Calculated properties

Task: estimate the r2SCAN+U result for KAgCrO4 (space group P-3m1).
Answer: V/N 15 A^3/atom

Q: What does DFT (r2SCAN) give for VCrH4 (space group P4/mmm)?
A: The V/N is 6 A^3/atom.

Task: estimate the DFT-PBE result for K2BeH4 (space group P-3m1).
Answer: formation energy per atom -0.3 eV/atom

Task: estimate the G0W0 with spin-orbit coupling result for cubic perovskite CsHgF3.
Answer: calculated electronic band gap 3.3 eV

Q: What does DFT (r2SCAN) give for BaHg2P2 (space group I4_1/amd)?
A: The magnetic moment is 0.0 Bohr magnetons per atom.

Q: What does DFT (r2SCAN) give for Ca2Lu2O5 (space group R3m)?
A: The magnetic moment is 0.0 Bohr magnetons per atom.

Q: What does r2SCAN+rVV10 give for TlAl3TeO8 (space group R-3m)?
A: The magnetic moment is 0.0 Bohr magnetons per atom.

Q: What does hybrid DFT (HSE06) give for Ba(OH)2·H2O (space group Pm)?
A: The calculated electronic band gap is 6.4 eV.

Task: estimate the r2SCAN+rVV10 result for TlAuBr2Cl2 (space group C2/c).
Answer: formation energy per atom -0.6 eV/atom

Task: estimate the DFT (HSE06) result for ZnFeF4 (space group Cmmm) (start: HSE06).
Answer: bandgap of the HSE06 calculation used as input to G0W0 2.84 eV

Q: What does r2SCANh give for NaAs3O4Cl2 (space group P1)?
A: The calculated electronic band gap is 4.6 eV.

Task: estimate the DFT (r2SCAN) result for Np2Se4S (space group P42/nmc).
Answer: mass per unit volume 8.51 g/cc, formation energy with respect to competing phases 13 meV atom⁻¹, cohesive energy per atom 4.60 eV/atom and density of states at the Fermi level 0.78 per eV per atom

Q: What does DFT (r2SCAN) give for LiScTl (space group P63/mmc)?
A: The mass per unit volume is 6.87 g/cc, the formation energy with respect to competing phases is 0 meV atom⁻¹, the cohesive energy per atom is 2.89 eV/atom and the density of states at the Fermi level is 0.40 per eV per atom.

Task: estimate the DFT (r2SCAN) result for PdF2 (space group Pa-3).
Answer: mass per unit volume 6.33 g/cc, formation energy with respect to competing phases -113 meV atom⁻¹ and cohesive energy per atom 3.37 eV/atom
In the lab, PdF2 (phase not stated) shows a cohesive energy of 3.46 eV per atom (heats of formation). In the lab, PdF2 (tetragonal, P42/mnm) shows a density of 5.76 g/cm³ (298 K).

Task: estimate the r2SCAN+rVV10 result for KLiLu2Te4 (space group R-3m).
Answer: V/N 30 A^3/atom

Q: What does DFT (r2SCAN) give for MnTiN2 (space group P4/mmm)?
A: The V/N is 9 A^3/atom.

Q: What does DFT-PBE give for NiSi3P4 (space group P-43m)?
A: The V/N is 18 A^3/atom.
As measured, NiSi3P4 (I-42m) has a volume of 17.22 Å³/atom (diffraction).

Task: estimate the r2SCAN+rVV10 result for Cs2BeCrBr6 (space group P2_1/m).
Answer: mass per unit volume 3.96 g/cc, formation energy with respect to competing phases 25 meV atom⁻¹ and cohesive energy per atom 3.31 eV/atom

Task: estimate the hybrid DFT (HSE06) result for Ag5Cl7 (space group P-1).
Answer: calculated electronic band gap 0.5 eV

Q: What does HSEsol give for Tl2PbBr6 (space group P21/c) (no spin)?
A: The calculated smallest direct gap is 1.37 eV and the mass per unit volume is 6.11 g/cc.

Q: What does r2SCAN+rVV10 give for Rb2Tl8S5 (space group C2/m)?
A: The formation energy per atom is -0.6 eV/atom.

Task: estimate the DFT (r2SCAN) result for Fe3Rh5 (space group Im-3m).
Answer: highest magnetic moment on any atom 3.48 μB, volume magnetization μ_0M 1.62 T, magnitude of the spin polarisation P at the Fermi energy 64 % and energy by which FM order is favored over the best competing order 41 meV per magnetic atom

Task: estimate the r2SCAN+U result for KY2NiO5 (space group Pnma) (remark: the magnetic order is undecided).
Answer: highest magnetic moment on any atom 0.94 μB, volume magnetization μ_0M 0.10 T and energy by which FM order is favored over the best competing order 0.0 meV per magnetic atom

Task: estimate the DFT (r2SCAN) result for LuIrIn5 (space group I4mm) (no spin).
Answer: calculated electronic band gap 0.0 eV